Simulation summary

According to r2SCAN, a sheet of 3R-NbSe2 [R3m] (2 layers) has a work function Φ of 5.71 eV. Measurements on NbSe2 (P63/mmc) find a work function of 5.9 eV. According to LDA, a (001) slab of PtSiTi [Pnma, orthorhombic] (slab thickness = 7.3 Å) has a work function Φ of 4.24 eV.